Simulation summary

Q: What does HSE06+D3(BJ) give for rhombohedral NiSe<sub>2</sub> (#166) (cell parameters taken from NiS<sub>2</sub>) (remark: doubtful: it relaxed to a cell whose proportions differ from the given one's by over 8%)?
A: The calculated VBM–CBM gap is 0.0 eV.

Q: What does vdW-DF2 give for rhombohedral Se (#166) (at 8 gigapascals)?
A: The volume is 24 A^3/atom.
Experimentally, Se (P21/c) at ambient pressure has a volume of 30.28 Å³/atom (diffraction).

Q: What does DFT-PBEsol give for triclinic AuRb<sub>4</sub>I<sub>2</sub>Cl (#2)?
A: The ΔH<sub>f</sub> is -1.3 eV per atom.

Q: What does hybrid DFT (HSE06) give for tetragonal Sn<sub>2</sub>PbSrO<sub>6</sub> (#121) ((100) biaxial strain, ε = +3%)?
A: The calculated VBM–CBM gap is 2.6 eV.

Task: estimate the DFT-PBEsol result for monoclinic Sn<sub>2</sub>Pb<sub>4</sub>S<sub>3</sub>Se<sub>3</sub> (#8).
Answer: K<sub>0</sub> 50 GPa

Q: What does PET-OMat-S (machine-learned potential) give for cubic CuRuP (#216) (cell parameters taken from RuPtP)?
A: The v<sub>L</sub> (polycrystal) is 5.087 km s⁻¹, the polycrystalline transverse sound velocity is 2.570 km s⁻¹ and the θ<sub>D</sub> from the mean sound velocity is 350.4 K.

Q: What does DFT-PBEsol give for rhombohedral Pb<sub>3</sub>Ba (#166) (uniaxial [0001] strain of +2.25%)?
A: The density of states within about 0.4 eV of the Fermi energy is 0.503 states/eV per atom and the σ (uniaxial, tension positive) is 1.288 GPa.

Task: estimate the MACE-MPA-0 (machine-learned potential) result for AgTmTe2 (No. 166) (remark: without LO-TO splitting).
Answer: highest phonon wavenumber at q = 0 (without LO–TO splitting) 124 cm-1

Task: estimate the PET-OMAD-S (machine-learned potential) result for orthorhombic Cd<sub>3</sub>Mg<sub>2</sub>S<sub>4</sub>Se (#44).
Answer: ΔH<sub>f</sub> -0.9 eV per atom

Q: What does PET-OMAD-S (machine-learned potential) give for La3Rh4Si4 (Immm)?
A: The K<sub>0</sub> is 123 GPa.

Task: estimate the DFT-PBEsol result for tetragonal PtCoLa<sub>2</sub>C (#123) (cell parameters taken from La<sub>2</sub>CoAuC).
Answer: K<sub>0</sub> 98 GPa

Task: estimate the GW (G0W0 from HSE06) result for orthorhombic BiNS<sub>2</sub>Cl<sub>6</sub> (#71).
Answer: calculated VBM–CBM gap 3.0 eV

Task: estimate the r2SCAN+D3(BJ)-ATM result for Pt3AgCu4 (Pmm2) (-2% uniaxial strain along [010]).
Answer: density of states within about 0.2 eV of the Fermi energy 0.445 states/eV per atom, strain energy per atom 1.012 meV per atom and σ (uniaxial, tension positive) -1.230 GPa

Q: What does DFT (r2SCAN) give for Tl4CdHgSi2Se8 (P-42m) (on the lattice of Tl4CdHgSi2Te8)?
A: The median of the optical transition energies is 4.383 eV.

Task: estimate the SevenNet-l3i5 (machine-learned potential) result for tetragonal AgRh<sub>6</sub>Cr (#123).
Answer: ΔH<sub>f</sub> 0.0 eV per atom

Q: What does r2SCAN+D3(BJ) give for monoclinic C<sub>10</sub>H<sub>4</sub>Br<sub>2</sub>N<sub>4</sub>S<sub>4</sub> (#14) (at 2 gigapascals)?
A: The maximum first-shell bond length around sulfur is 1.725 Å and the volumetric strain is -10.57 %.

Q: What does DFT (r2SCAN) give for trigonal Zn<sub>2</sub>Mg<sub>2</sub>Se<sub>3</sub>Te (#156)?
A: The volume is 26 A^3/atom.

Q: What does DFT (r2SCAN) give for orthorhombic GaZr<sub>5</sub>HfSb<sub>2</sub> (#38) ((001) biaxial strain, ε = -1%)?
A: The volume is 22 A^3/atom.

Q: What does PET-OMAD-S (machine-learned potential) give for tetragonal Bi<sub>2</sub>SnCu (#122)?
A: The K<sub>0</sub> is 45 GPa.

Task: estimate the DFT (r2SCAN) result for hexagonal RuTiSc (#189).
Answer: calculated VBM–CBM gap 0.0 eV

Task: estimate the DFT (LDA) result for tetragonal PbCs<sub>2</sub>Cl<sub>2</sub>At<sub>2</sub> (#139).
Answer: hole eff. mass (directional harmonic avg.) 0.785 m_0

Task: estimate the PET-MAD-S 1.6 (machine-learned potential) result for monoclinic In<sub>2</sub>BP<sub>2</sub>As (#8).
Answer: K<sub>0</sub> 80 GPa

Task: estimate the rVV10 result for triclinic C<sub>19</sub>Cr<sub>2</sub>Fe<sub>3</sub>O<sub>19</sub>Sb<sub>2</sub> (#2) (uniaxial [010] strain of -3%) (remark: doubtful: the cell isn't fully relaxed).
Answer: hole eff. mass (directional harmonic avg.) 3.900 m_0, strain energy per atom 0.973 meV per atom and σ (uniaxial, tension positive) -0.753 GPa

Task: estimate the DFT (r2SCAN) result for orthorhombic InZr<sub>5</sub> (#65).
Answer: volume 23 A^3/atom